Simulation summary

When tetragonal SrCu2O2 [I4_1/amd] is calculated with LAK, the theoretical widest gap in the density of states around EF is 2.248 eV and the theoretical occupied-unoccupied gap is 2.248 eV. When SrCu2O2 (I41/amd) is measured, the band gap is 3.3 eV.
When a nanosheet of SiP is calculated with WC, the ionization potential (IP) is 5.60 eV.